Calculated properties

Pt10PbSnSi2 (Pmmm, orthorhombic) by PET-OMAD-S (machine-learned potential) (remark: without LO-TO splitting) => highest zone-center phonon 367 cm-1
HfZr2CN2 (C2/m, monoclinic) by PET-OMat-S (machine-learned potential) => volume 12.3 Å³/atom
ordered Cd0.5Zn0.5S (P3m1, trigonal) by DFT (LDA) => calculated smallest direct gap 1.294 eV
HfWS4 (P-4m2) by DFT (PBEsol) => formation energy -0.69 eV/atom
cubic RbPbBr3 (Pm-3m), at 6 GPa by DFT (PBE) => electron effective mass 0.13 m_e
InBP2 (R3m), -2.4% biaxial strain in the (0001) plane by DFT (PBE) => density of states within about 0.2 eV of the Fermi level 0.150 states/eV per atom, energy relative to the unstrained cell 10.22 meV/atom, mean in-plane stress, positive in tension -3.348 GPa, mean Fermi velocity 3.891 10⁵ m/s
ordered Ba0.5Sr0.5TiO3 (Fm-3m, cubic), pressurized to 5 GPa by DFT (PBE) => volume 12.3 Å³/atom
HfTi3N2 (Amm2), +1% biaxial strain in the (010) plane by DFT (PBEsol) => volume 13.0 Å³/atom
Si3H (P-3m1, trigonal), +2% (0001) biaxial strain, out-of-plane dimension fixed by DFT (LDA) => calculated smallest direct gap 1.106 eV
BiS2 (C2/m, monoclinic), under uniaxial strain of +1.6% in the [100] direction, other dimensions fixed by DFT (PBE) (remark: doubtful) => hole mass (harmonic mean over directions) 0.399 m_e
NaLaFeTaO6 (F-43m, cubic) by RPBE => calculated band gap 0.00 eV
ordered K0.5Na0.5ZnF3 (Fm-3m, cubic), under uniaxial strain of -3% in the [001] direction by DFT (PBE) => electron effective mass 0.45 m_e
La2FeAlO6 (C2/m, monoclinic) by optB88-vdW => magnetic moment 0.50 μB/atom
ScInAlN3 (Imm2), +0.8% uniaxial strain along [001] by DFT (PBEsol) => lattice constant a 3.100 Å, lattice constant b 4.455 Å, lattice constant c 9.377 Å, density 5.868 g/cm³, mean distance to the nearest neighbour 2.129 Å, shortest distance from Sc to its first shell of neighbours 2.146 Å
V2O5 (I4/mmm), at 12 GPa by DFT (PBEsol) => lattice constant a 4.896 Å, lattice constant c 8.191 Å, density 3.076 g/cm³, mean distance to the nearest neighbour 1.736 Å, shortest distance from V to its first shell of neighbours 1.694 Å, longest distance from V to its first shell of neighbours 1.767 Å [expt.: V2O5 (orthorhombic, Pmmn) at ambient pressure: density = 3.36 g/cm³]
Si6C5Ge (P3m1, trigonal), pressurized to 4.5 GPa by DFT (LDA) => calculated band gap 0.00 eV
ZrRu3C (Pm-3m, cubic) by DFT (PBEsol) => lattice constant a 4.047 Å, density 10.19 g/cm³, mean distance to the nearest neighbour 2.191 Å, shortest distance from Ru to its first shell of neighbours 2.023 Å, longest distance from Ru to its first shell of neighbours 2.023 Å
orthorhombic perovskite BaTiO3, +2.4% (100) biaxial strain, out-of-plane dimension fixed by revPBE (remark: without LO-TO splitting) => highest zone-center phonon 605 cm-1 [expt.: unstrained BaTiO3 (Amm2): highest zone-centre phonon = 532 cm⁻¹ (Raman scattering)]
GeOSe (P213, cubic), at the lattice parameters of ZrOSe by DFT (PBEsol) => mean distance to the nearest neighbour 2.208 Å, mean distance from the Ge site to its 3 nearest neighbours 2.086 Å
Ag3In (Cmmm, orthorhombic) by DFT (PBE) (remark: doubtful) => mean Fermi velocity 10.32 10⁵ m/s
ordered WS0.5Se1.5, isolated sheet, uniaxial strain of +3% in the sheet plane, transverse to the shortest primitive vector, no Poisson relaxation by GFN1-xTB (tight binding) => electron effective mass 0.43 m_e
LuRe6Sn6 (P6/mmm), +2.4% biaxial strain in the (0001) plane by DFT (PBEsol) => lattice constant a 5.595 Å, lattice constant c 9.099 Å, density 13.49 g/cm³, mean distance to the nearest neighbour 2.819 Å, shortest distance from Lu to its first shell of neighbours 3.108 Å, longest distance from Lu to its first shell of neighbours 3.590 Å
delta-MoN (P63mc, hexagonal), +0.8% (0001) biaxial strain by DFT (r2SCAN) => volume 10.2 Å³/atom [expt.: unstrained MoN (P63mc): volume = 10.01 Å³/atom (diffraction)]
InAlO3 (P63/mmc, hexagonal), under uniaxial strain of -1% in the [0001] direction by DFT (PBEsol) => mean transverse strain 0.317 %